Simulation summary

Compound & Space group & System & Theory & Remark & Calculated energy band gap [eV] & experiment \\
\hline
Ge1 Hf1 N4 Pb2 & Cm & uniaxial [100] strain of +3% & HSE06@PBE & - & 2.58 & - \\
Co5 Fe4 Pt1 & Cmmm & uniaxial [001] strain of +1% & LDA & - & 0.00 & - \\
zinc metasilicate & R32 & uniaxial [11-20] strain of +4.5% & HSE06@PBE & - & 4.96 & - \\
Ca1 Ga2 P2 & P63/mmc & - & r2SCAN+D4 & - & 0.47 & - \\
PtNi3GeSi3 & Pm & +1.6% biaxial strain in the (001) plane & rVV10 & - & 0.00 & - \\
C5 Ge1 Si6 & P3m1 & 4.5 GPa & r2SCAN & - & 0.00 & - \\
Mg1 Se2 Zn1 & P63mc & ε_biax = +1.2% in the (0001) plane & PBE & - & 1.43 & - \\
rutile titanium dioxide & P42/mnm & uniaxial [100] strain of +1% & GW (G₀W₀@PBE) & - & 3.15 & unstrained TiO2 (rutile, P42/mnm): band gap 3.0 eV \\
Mg1 O2 Zn1 & P3m1 & - & revPBE & - & 1.88 & Mg1 O2 Zn1 (alloy, P63mc): band gap 4.5 eV (film) \\
Hf2 O6 Pb1 Sr1 & Amm2 & uniaxial [010] strain of -1.6% & HSE06@PBE & - & 4.60 & - \\
Cd1 S2 Se2 Zn3 & R3m & (11-20) in-plane biaxial strain of +2.4%, no out-of-plane cell relaxation & r2SCAN+D3(BJ) & - & 1.57 & - \\
Li2 Nb1 O6 Ta1 & Pmm2 & +3.6% shear, axes [010] and [001] & PBEsol & - & 1.86 & - \\
Ge2SSe & - & sheet & PBE0@PBE & - & 1.99 & - \\
HfZrO4 & P-4m2 & +0.8% uniaxial strain along [110] & PBE & - & 4.30 & - \\
Co6 Hf1 Si6 Zr2 & C2/m & - & r2SCAN & - & 0.00 & - \\
TiSiC2 & P3m1 & -1.2% biaxial strain in the (0001) plane & GLLB-SC & - & 1.92 & - \\
C1 N2 S1 Sr6 & P4/mmm & - & HSE06 & - & 0.51 & - \\
YGdO3 & P3m1 & +2% uniaxial strain along [1-100] & r2SCAN & - & 4.42 & - \\
Hf1 S8 Ti2 Zr1 & Pmm2 & - & PBEsol & - & 0.45 & - \\
Al1 N2 Sc1 & P3m1 & lattice fixed to that of ScGaN2 & PBEsol & - & 3.01 & - \\
Mo3 Te8 W1 & Imm2 & 6 GPa & optB88-vdW & - & 0.53 & - \\
silica & C2 & - & HSE06@PBE & - & 7.47 & SiO2 (α-quartz, P3121): band gap 8.9 eV \\
gallium tantalate & P3121 & - & PBEsol & - & 4.67 & GaTaO4 (P2/c): band gap 4.61 eV (powder, diffuse reflectance) \\
La1 O6 Y3 & R3 & - & HSE06@PBE & - & 5.92 & - \\
C1 Ca1 Na4 S1 & P-6m2 & +4.5% shear, axes [11-20] and [0001] & PBEsol+D3 & - & 0.00 & - \\
molybdenum sulfide selenide & P-3m1 & ε_biax = +1.2% in the (0001) plane & GW (G₀W₀@LDA) & doubtful: the step to a band edge, which was taken from another method's bands, may not hold here & 1.09 & MoSeS (P3m1): optical gap 1.68 eV (film, 1 layer, photoluminescence) \\
Au1 O2 Sc1 & P63/mmc & ε_biax = +3% in the (0001) plane & revPBE & - & 2.11 & - \\
L12 TiPd3 & - & lattice fixed to that of FePd3 & PBE & - & 0.00 & - \\
Mo1 Se4 Te4 W3 & Pmm2 & - & GLLB-SC & - & 1.11 & - \\
wurtzite AlAs & P63mc & on the lattice of GaAs & PBE & - & 1.63 & unstrained AlAs (F-43m): band gap 2.16 eV \\
Ge1 N8 Si3 Sn1 Zr1 & R3m & uniaxial [0001] strain of -1.2% & PBE0@PBE & - & 2.98 & - \\
K1 Na2 Te3 & P-62m & - & PBE & - & 0.00 & - \\